Q: What does PBEsol give for NaSc2FeO6 (R-3) (remark: without LO-TO splitting)?
A: The highest phonon wavenumber at q = 0 (without LO–TO splitting) is 700 1/cm.

Task: estimate the PBEsol+D3 result for WZ GaAs (ε_biax = -1.5% in the (0001) plane) (remark: without LO-TO splitting).
Answer: highest phonon wavenumber at q = 0 (without LO–TO splitting) 282 1/cm
Experiment gives GaAs (P63mc) a highest zone-centre phonon of 267 cm⁻¹ (nanostructure, Raman scattering at room temperature).